Calculated properties

Crystal & Symmetry & Case & Theory & Remark & Result & lab value \\
\hline
monoclinic As$_{3}$Ge$_{2}$Hg$_{2}$P & Pc & - & SevenNet-l3i5 (machine-learned potential) & - & shear modulus (Hill average) 18.53 GPa; Young's modulus (Hill average) 50.33 GPa; highest zone-centre vibration of the computed cell 314.2 cm⁻¹; energy relative to the C2 order with 50% unlike pairs 1.115 meV/atom; Poisson's ratio (Hill average) 0.358; longitudinal speed of sound in a polycrystal 3.599 km/s & - \\
Ir4Cu3Al & I4/mmm & - & PET-OMAD-S (machine-learned potential) & - & shear modulus (Hill average) 88.39 GPa; Young's modulus (Hill average) 236.8 GPa; elastic constant C11 406.6 GPa; elastic constant C12 114.5 GPa; elastic constant C13 218.3 GPa; elastic constant C33 296.2 GPa & - \\
niobium carbide (NbC) & No. 216 & - & PET-MAD-S 1.6 (machine-learned potential) & - & shear modulus (Hill average) 66.95 GPa; Young's modulus (Hill average) 180.8 GPa; energy relative to the rocksalt structure 546.9 meV/atom; Poisson's ratio (Hill average) 0.350; longitudinal speed of sound in a polycrystal 6.866 km/s; transverse speed of sound in a polycrystal 3.294 km/s & NbC (Fm-3m): Young's modulus 488 GPa (room-temperature experiment of Brown et al. 1966); NbC (cubic, Fm-3m): shear modulus 200 GPa (293 K); NbC (fcc, Fm-3m): Poisson's ratio 0.21 \\
Ta$_5$VIrSb & No. 25 & - & PBEsol & - & shear modulus (Hill average) 94.28 GPa; Young's modulus (Hill average) 247.8 GPa; Poisson's ratio (Hill average) 0.314; longitudinal speed of sound in a polycrystal 4.721 km/s; transverse speed of sound in a polycrystal 2.458 km/s; elastic Debye temperature 319.2 K & - \\
KrF3 & P21/c & - & PET-MAD-S 1.6+D3(BJ) (machine-learned potential) & - & shear modulus (Hill average) 6.61 GPa; Young's modulus (Hill average) 16.47 GPa; Poisson's ratio (Hill average) 0.246 & - \\
Na$_3$CrO$_4$ & No. 121 & - & SevenNet-0 (machine-learned potential) & - & shear modulus (Hill average) 12.70 GPa; Young's modulus (Hill average) 34.15 GPa; elastic constant C11 51.84 GPa; elastic constant C12 28.88 GPa; elastic constant C13 31.88 GPa; elastic constant C33 41.35 GPa & - \\
Ru$_2$CoPt$_4$Ti & No. 123 & - & PET-OMat-S (machine-learned potential) & not the ground state & shear modulus (Hill average) 126.8 GPa; Young's modulus (Hill average) 321.4 GPa; elastic constant C11 347.1 GPa; elastic constant C12 194.3 GPa; elastic constant C13 159.4 GPa; elastic constant C33 356.7 GPa & - \\
Ca$_4$Pd$_2$Au & No. 166 & - & PET-OMAD-S (machine-learned potential) & - & shear modulus (Hill average) 19.29 GPa; Young's modulus (Hill average) 50.81 GPa; elastic constant C11 68.49 GPa; elastic constant C12 37.41 GPa; elastic constant C13 33.38 GPa; elastic constant C33 70.59 GPa & - \\
WPt$_7$ & No. 225 & - & EAM (force field) & - & shear modulus (Hill average) 50.33 GPa; Young's modulus (Hill average) 141.3 GPa; elastic constant C11 285.7 GPa; elastic constant C12 222.3 GPa; elastic constant C44 68.59 GPa; Poisson's ratio (Hill average) 0.403 & - \\
MnFe4Co2Pd & I4/mmm & - & MACE-MPA-0 (machine-learned potential) & - & shear modulus (Hill average) 58.81 GPa; Young's modulus (Hill average) 157.7 GPa; elastic constant C11 193.4 GPa; elastic constant C12 141.8 GPa; elastic constant C13 158.5 GPa; elastic constant C33 182.1 GPa & - \\
nickel orthotitanate (Ni$_2$TiO$_4$) & No. 227 & - & MACE-MPA-0 (machine-learned potential) & - & shear modulus (Hill average) 73.16 GPa; Young's modulus (Hill average) 191.8 GPa; elastic constant C11 262.8 GPa; elastic constant C12 121.5 GPa; elastic constant C44 74.86 GPa; Poisson's ratio (Hill average) 0.310 & - \\
ZrRhAl & No. 189 & - & PET-OMAD-S (machine-learned potential) & - & shear modulus (Hill average) 45.77 GPa; Young's modulus (Hill average) 124.4 GPa; elastic constant C11 206.7 GPa; elastic constant C12 108.5 GPa; elastic constant C13 133.7 GPa; elastic constant C33 164.3 GPa & - \\
ordered Cd$_{0.5}$Hg$_{0.25}$Zn$_{0.25}$S & No. 1 & - & SevenNet-0 (machine-learned potential) & - & shear modulus (Hill average) 16.80 GPa; Young's modulus (Hill average) 45.65 GPa; highest zone-centre vibration of the computed cell 281.9 cm⁻¹; energy relative to the Pm order with 62% unlike pairs -0.456 meV/atom; Poisson's ratio (Hill average) 0.358; longitudinal speed of sound in a polycrystal 3.841 km/s & - \\
Rh$_7$Tl & No. 225 & - & PET-OMat-S (machine-learned potential) & - & shear modulus (Hill average) 103.1 GPa; Young's modulus (Hill average) 267.0 GPa; elastic constant C11 310.0 GPa; elastic constant C12 170.0 GPa; elastic constant C44 133.7 GPa; Poisson's ratio (Hill average) 0.295 & - \\
MnIr$_5$ & No. 65 & - & PET-OMat-S (machine-learned potential) & - & shear modulus (Hill average) 185.6 GPa; Young's modulus (Hill average) 442.8 GPa; Poisson's ratio (Hill average) 0.193; longitudinal speed of sound in a polycrystal 4.952 km/s; transverse speed of sound in a polycrystal 3.054 km/s; elastic Debye temperature 414.9 K & - \\
In5AlAs3Sb3 & Amm2 & - & MACE-MPA-0 (machine-learned potential) & - & shear modulus (Hill average) 15.02 GPa; Young's modulus (Hill average) 40.52 GPa; Poisson's ratio (Hill average) 0.349; longitudinal speed of sound in a polycrystal 3.201 km/s; transverse speed of sound in a polycrystal 1.542 km/s; elastic Debye temperature 174.0 K & - \\
La$_3$Fe$_2$O$_7$ & No. 139 & - & MACE-MPA-0 (machine-learned potential) & - & shear modulus (Hill average) 56.19 GPa; Young's modulus (Hill average) 148.3 GPa; elastic constant C11 218.8 GPa; elastic constant C12 85.53 GPa; elastic constant C13 97.80 GPa; elastic constant C33 232.3 GPa & - \\
ScBiRu$_2$O$_6$ & No. 12 & - & MACE-MPA-0 (machine-learned potential) & - & shear modulus (Hill average) 54.92 GPa; Young's modulus (Hill average) 148.8 GPa; Poisson's ratio (Hill average) 0.355; longitudinal speed of sound in a polycrystal 5.670 km/s; transverse speed of sound in a polycrystal 2.691 km/s; elastic Debye temperature 392.7 K & - \\
ordered CuIn$_{0.5}$Ga$_{0.5}$Te$_2$ & No. 121 & - & PET-OMat-S (machine-learned potential) & - & shear modulus (Hill average) 20.19 GPa; Young's modulus (Hill average) 52.74 GPa; elastic constant C11 62.92 GPa; elastic constant C12 37.03 GPa; elastic constant C13 37.26 GPa; elastic constant C33 59.63 GPa & - \\
Ti2ZnN & P63/mmc & - & PET-OMat-S (machine-learned potential) & - & shear modulus (Hill average) 78.54 GPa; Young's modulus (Hill average) 194.6 GPa; elastic constant C11 245.8 GPa; elastic constant C12 68.15 GPa; elastic constant C13 68.40 GPa; elastic constant C33 216.5 GPa & - \\
WCoCu$_4$ & No. 216 & - & MACE-MPA-0 (machine-learned potential) & - & shear modulus (Hill average) 73.77 GPa; Young's modulus (Hill average) 197.5 GPa; elastic constant C11 330.8 GPa; elastic constant C12 140.2 GPa; elastic constant C44 62.10 GPa; Poisson's ratio (Hill average) 0.338 & - \\
LuRhIn$_5$ & No. 123 & - & MACE-MPA-0 (machine-learned potential) & - & shear modulus (Hill average) 33.83 GPa; Young's modulus (Hill average) 87.54 GPa; elastic constant C11 118.1 GPa; elastic constant C12 40.26 GPa; elastic constant C13 52.96 GPa; elastic constant C33 108.1 GPa & - \\
Co4CuIn5 & P4/mmm & - & PET-OMat-S (machine-learned potential) & - & shear modulus (Hill average) 38.43 GPa; Young's modulus (Hill average) 103.0 GPa; elastic constant C11 134.6 GPa; elastic constant C12 93.88 GPa; elastic constant C13 94.37 GPa; elastic constant C33 131.8 GPa & - \\
Ta$_3$Ti$_3$In$_2$ & No. 107 & - & MACE-MPA-0 (machine-learned potential) & - & shear modulus (Hill average) 44.95 GPa; Young's modulus (Hill average) 121.2 GPa; elastic constant C11 205.8 GPa; elastic constant C12 89.17 GPa; elastic constant C13 101.0 GPa; elastic constant C33 199.8 GPa & - \\
COTe & R3m & - & PBEsol+D3(BJ) & - & shear modulus (Hill average) 5.92 GPa; Young's modulus (Hill average) 14.56 GPa; elastic constant C11 13.22 GPa; elastic constant C12 4.40 GPa; elastic constant C13 2.01 GPa & - \\
W$_2$CrMn & No. 225 & - & HSE06 & doubtful & shear modulus (Hill average) 159.9 GPa; Young's modulus (Hill average) 410.0 GPa; elastic constant C11 532.2 GPa; Poisson's ratio (Hill average) 0.282; longitudinal speed of sound in a polycrystal 5.970 km/s; transverse speed of sound in a polycrystal 3.291 km/s & - \\
Sc2TiPd & P4/mmm & on the lattice of Sc2ZrPd & PBEsol & - & shear modulus (Hill average) 36.62 GPa; Young's modulus (Hill average) 93.69 GPa; elastic constant C11 127.7 GPa; elastic constant C12 42.24 GPa; elastic constant C13 54.52 GPa; elastic constant C33 86.05 GPa & - \\
BaLuCuCoO$_5$ & No. 99 & - & MACE-MPA-0 (machine-learned potential) & - & shear modulus (Hill average) 49.60 GPa; Young's modulus (Hill average) 128.3 GPa; elastic constant C11 220.5 GPa; elastic constant C12 129.8 GPa; elastic constant C13 61.77 GPa; elastic constant C33 101.2 GPa & - \\
ordered In$_{0.5}$Ga$_{1.5}$NAs & No. 160 & P = 8 GPa & r2SCAN & - & shear modulus (Hill average) 42.13 GPa; Young's modulus (Hill average) 113.5 GPa; elastic constant C11 180.1 GPa; elastic constant C12 79.44 GPa; elastic constant C13 84.44 GPa; elastic constant C33 270.3 GPa & - \\
carbon dioxide (CO$_2$) & No. 136 & - & r2SCAN+D3(BJ) & - & shear modulus (Hill average) 5.21 GPa; Young's modulus (Hill average) 13.43 GPa; elastic constant C11 11.55 GPa; elastic constant C12 8.82 GPa; elastic constant C13 9.74 GPa & CO2 (solid, Pa-3): Young's modulus 13.12 GPa (80 K) \\
Ti3TaCoAl5 & P4mm & - & PET-OMat-S (machine-learned potential) & - & shear modulus (Hill average) 74.71 GPa; Young's modulus (Hill average) 186.8 GPa; elastic constant C11 229.1 GPa; elastic constant C12 53.98 GPa; elastic constant C13 97.24 GPa; elastic constant C33 168.7 GPa & - \\
PtAg$_3$ & No. 139 & - & PET-OMAD-S (machine-learned potential) & - & shear modulus (Hill average) 42.74 GPa; Young's modulus (Hill average) 116.6 GPa; elastic constant C11 181.2 GPa; elastic constant C12 114.8 GPa; elastic constant C13 130.2 GPa; elastic constant C33 175.1 GPa & - \\